DFT results

Experiment gives unstrained SnO2 (P42/mnm) a band gap of 3.6 eV (300 K, optical). With r2SCAN meta-GGA, we obtain for tetragonal rutile SnO2 (biaxial ε_∥ = +1%, (100) plane) a calculated smallest direct gap of 1.656 eV.

With DFT (PBEsol), we obtain for AlGaInP3 (Cm, No. 8) a calculated smallest direct gap of 1.586 eV.

With HISS, we obtain for NaH3N3C3O3Cl (R3m) (-0.75% biaxial strain in the (0001) plane) a calculated smallest direct gap of 7.206 eV.

Calculations on HgAg2SiSe4 (I-42m, No. 121) ([110], [001] shear strain component = +4.5%) with revTPSS (remark: doubtful: the gap is so narrow that the bands may be crossed or inverted) yield a calculated smallest direct gap of 0.197 eV.

With DD-r²SCANH, we obtain for Ac2O3 (P-3m1, No. 164) (P = 12 GPa) a calculated smallest direct gap of 6.064 eV.

With evGW0@PBEsol, we obtain for ScBaSiF (P4/nmm, No. 129) (biaxial ε_∥ = -0.75%, (100) plane) a calculated smallest direct gap of 1.820 eV.

Calculations on BaClBr (P4/nmm, No. 129) (in the unit cell of SrClBr) with DFT (PBEsol) yield a calculated smallest direct gap of 4.640 eV.

Calculations on Zn2CdSSe2 (I-4m2, No. 119) with mBEEF yield a calculated smallest direct gap of 1.804 eV.

With r2SCAN meta-GGA, we obtain for PbRaTeO6 (P312, No. 149) a calculated smallest direct gap of 2.288 eV.

With SCAN, we obtain for GaCdCuS3 (Cm, No. 8) (biaxial ε_∥ = +3%, (001) plane) a calculated smallest direct gap of 0.405 eV.

Calculations on PbCd4S5 (R3m, No. 160) with HSE06 hybrid DFT yield a calculated smallest direct gap of 2.244 eV.

Calculations on RhPSe (P2_13, No. 198) (P = 10 GPa) with DFT (PBEsol) yield a calculated smallest direct gap of 1.525 eV.